Task: estimate the PBE+D3(BJ) result for Nb substituting for Ta in TaMoSe4 in P-6m2 (1 in 4).
Answer: a-axis lattice constant 3.351 angstrom, c lattice constant 12.64 angstrom, ⟨d<sub>NN</sub>⟩ (dopant site, 6-fold coordination) 2.582 angstrom and relative change in mean atomic volume -0.146 %

Task: estimate the DFT-PBEsol result for La<sub>2</sub>BC<sub>3</sub> in #38.
Answer: density of electronic states g(E) within roughly 0.4 eV on either side of the Fermi level 0.309 states/eV per atom and highest zone-center phonon frequency of the computed cell 1654 cm-1

Task: estimate the PBE+D3(BJ) result for GaSe (gallium selenide) in #187.
Answer: average volume per atom 24.5 A^3/atom
In the lab, it shows a volume of 24.14 Å³/atom (diffraction).

Task: estimate the DFT-PBE result for Pb on the Al site (Pb<sub>Al</sub>) (site 4 of 5) in GaAl<sub>5</sub>As<sub>6</sub> in #8 (dopant: Pb, 20%).
Answer: computed HOMO-LUMO energy gap ΔE<sub>HL</sub> 0.000 eV

Task: estimate the DFT-r2SCAN result for ordered Zr<sub>0.5</sub>Ti<sub>0.5</sub>Ge in #38.
Answer: density of electronic states g(E) within roughly 0.2 eV on either side of the Fermi level 0.377 states/eV per atom and Fermi velocity averaged over the Fermi surface 4.108 10⁵ m/s

Q: What does DFT (LDA) give for a neutral native S interstitial (S<sub>i</sub>) in ordered Na<sub>0.5</sub>Li<sub>1.5</sub>S in #227 (24-atom simulation cell, with respect to the elemental phases)?
A: The E<sub>f</sub> is 2.35 eV.

Task: estimate the DFT (LDA) result for CrCo<sub>3</sub>O<sub>8</sub> in #166.
Answer: density of electronic states g(E) within roughly 0.4 eV on either side of the Fermi level 0.829 states/eV per atom, spin polarization around the Fermi energy -2.36 % and largest local magnetic moment (spin contribution) 1.215 μB

Task: estimate the DFT-PBE result for the (10-10) surface of h-ZrRuP in P-62m (22.2 Å film).
Answer: computed band gap 0.00 eV
Experiment gives bulk ZrRuP (P-62m) a band gap of 0 eV (a metal, no gap).

Q: What does DFT-PBEsol give for Ge on the Mn site (Ge<sub>Mn</sub>) in Ir<sub>4</sub>Mn<sub>3</sub>Al in #229 (sublattice concentration 1/12)?
A: The a-axis lattice constant is 6.000 angstrom, the ⟨d<sub>NN</sub>⟩ (dopant site, 8-fold coordination) is 2.585 angstrom and the relative change in mean atomic volume is 0.353 %.

Task: estimate the DFT-PBE result for CdCuGe in #46.
Answer: density of electronic states g(E) within roughly 0.4 eV on either side of the Fermi level 0.343 states/eV per atom

Task: estimate the DFT-r2SCAN result for WIr<sub>2</sub> in #227.
Answer: average volume per atom 15.3 A^3/atom

Q: What does LAK give for Mg3CdSSeTe2 in Pmm2 (remark: doubtful: it includes the strain energy of another functional's geometry)?
A: The mixing energy relative to Cd<sub>4</sub>SSeTe<sub>2</sub> and Mg<sub>4</sub>SSeTe<sub>2</sub> in the Pmm2 structure is 3.861 meV per atom.

Task: estimate the DFT-PBE result for a neutral In-on-Al antisite (In<sub>Al</sub>) (site 2 of 3) in In<sub>2</sub>GaAl<sub>3</sub>N<sub>6</sub> in #156 (36-site supercell).
Answer: average outward movement of the atoms coordinating the defect site 0.207 angstrom and largest host-atom relaxation distance 0.233 angstrom

Task: estimate the DFT-r2SCAN result for ZrTi4N5 in C2/m (remark: doubtful: it includes the strain energy of another functional's geometry).
Answer: ΔH<sub>f</sub> -1.91 eV/atom

Q: What does DFT-PBE give for W (tungsten)?
A: The average volume per atom is 16.1 A^3/atom.
Measurements on W (Im-3m) find a volume of 15.85 Å³/atom (298 K, diffraction).

Task: estimate the DFT-r2SCAN result for rutile vanadium dioxide(100) (thickness t = 4.5 Å) (remark: doubtful: it includes the strain energy of another functional's geometry).
Answer: γ<sub>surf</sub> 0.92 J/m²